First-principles data

* o-hafnium dioxide (space group #29), (100)-oriented surface, film 7.8 angstroms in thickness: rSCAN theoretical smallest direct gap 4.596 eV; vs measured: bulk HfO2 (phase not stated): smallest direct gap 5.9 eV
* zinc-blende indium monoantimonide (space group #216), neutral V(Sb), supercell of 32 atoms, under indium-rich conditions: r2SCAN+D3(BJ) (remark: doubtful: it includes the strain energy of another functional's geometry) defect formation energy 2.53 eV
* ScAlCTe (space group R3m), (11-20) surface, 15.2 Å film: HSE03 theoretical band gap 0.94 eV
* SrAg2 (space group Imma): PBE volume 26.3 Å³/atom; vs measured: volume 25.57 Å³/atom (diffraction)
* Sc3In2N5 (scandium indium nitride) (space group #12), (100)-oriented surface, film 9.2 angstroms in thickness: PBEsol work function 5.16 eV
* Hf12As2S19Se3 (space group P1), far pair: PBE (remark: doubtful: it includes the strain energy of another functional's geometry) interaction energy of the pair (negative for attraction) -0.223 eV
* RbC2N3, film, in (100) orientation,, approximately 9 Å thick: PBE0@PBE theoretical smallest direct gap 6.399 eV
* InGaAl2O6 (indium gallium aluminum oxide) (space group #146), Zn(Ga), 1/4 substitution: PBEsol theoretical widest gap near the Fermi level 2.918 eV, theoretical gap between filled and empty levels 0.000 eV
* BiSbSe3 (space group #160), ultrathin sheet, 2 ML: PBE+D3(BJ) theoretical smallest direct gap 0.422 eV
* metallic silver (space group #166), (10-11)-oriented surface, film 12.3 angstroms in thickness: LDA density of states within about 0.2 eV of the Fermi level 0.284 states/eV per atom
* BaTiO3 (space group Amm2), Cs substituting for Ba, under +1% of biaxial strain in the (001) plane, 1 in 6: PET-OMAD-S (machine-learned potential) substitution energy 4.29 eV
* SnBiSbTe4 (space group #12): HSE06@PBE (remark: doubtful: the step to a band edge, which was taken from another method's bands, may not hold here) theoretical band gap 0.35 eV
* Ag-Au compound AgAu (space group #194): PBEsol theoretical band gap 0.00 eV
* Bi3SbS6, neutral Bi vacancy (site 3 of 3) in a sheet, 30-atom cell: PBE (remark: doubtful) electron affinity 5.36 eV
* 1T-vanadium(IV) sulfide, P(S), 1/18 substitution: r2SCAN+D3(BJ) density of states within about 0.4 eV of the Fermi level 0.601 states/eV per atom
* Hf-Au compound Hf2Au (space group #139), (001)-oriented surface, film 5.8 angstroms in thickness: PBEsol density of states within about 0.2 eV of the Fermi level 1.992 states/eV per atom
* alpha-aluminium, (110)-oriented surface, film 17.0 angstroms in thickness: PBEsol (remark: doubtful) density of states within about 0.2 eV of the Fermi level 0.505 states/eV per atom
* CrMnO4 (space group P21/m): LDA largest spin moment on one atom 2.733 μB
* Ge2Sb2S2Te3 (space group #8): PBEsol energy of formation -0.09 eV/atom
* BiSb3Se6, ultrathin sheet: HSE06 ionization energy 5.81 eV
* MoAl5 (space group R-3c), Cr substituting for Mo, 1 in 8: PBEsol density of states within about 0.4 eV of the Fermi level 0.265 states/eV per atom
* WMoS2Te2 (space group P3m1), neutral W-on-Mo antisite, 24-atom cell, from the pure elements: MACE-MPA-0 (machine-learned potential) (remark: doubtful: it includes the strain energy of another functional's geometry) defect formation energy 0.40 eV
* Ru-Al compound Ru2Al3, film, in (001) orientation,, approximately 14 Å thick: revPBE work function 3.19 eV
* Ni-Al compound Ni3Al4 (space group #12), (001)-oriented surface, film 4.5 angstroms in thickness: vdW-DF2 work function 4.23 eV
* pyrite-type RhSe2 (space group Pa-3), (001) surface, 6.1 Å film: PBE mean distance to the nearest neighbour 2.489 Å, distance between the film's outermost nuclei 4.486 Å, shortest distance between two atoms 2.475 Å
* Hf3Rh3SiGe2 (space group #174): MACE-MPA-0 (machine-learned potential) bulk modulus 181 GPa
* NbNiSi (space group F-43m), Zr substituting for Nb, 1 in 8: PBE lattice constant a 5.688 Å, mean distance from the doped site to its 4 nearest neighbours 2.506 Å, change in volume per atom 0.943 %
* HfTiSi2 (hafnium titanium silicide) (space group #26), (010)-oriented surface, film 15.3 angstroms in thickness: PBEsol work function 3.98 eV
* Si4N4SO (space group Cm), neutral Si vacancy (4-fold site), 30-atom cell: revTPSS largest spin moment on one atom 0.554 μB
* w-BN (space group P63mc): r²SCAN energy of formation -1.30 eV/atom; vs measured: formation enthalpy -263.2 kJ/mol, or -1.364 eV/atom (powder, 298.15 K, fluorine bomb calorimetry)
* SnGe2N4 (space group Pm), neutral Ge vacancy (site 4 of 4), 28-atom cell, from the pure elements: PBE defect formation energy 7.87 eV
* niobium(IV) sulfide (space group #194), neutral H(i), supercell of 24 atoms, under niobium-rich conditions: rev-vdW-DF2 (remark: doubtful: it includes the strain energy of another functional's geometry) defect formation energy -0.34 eV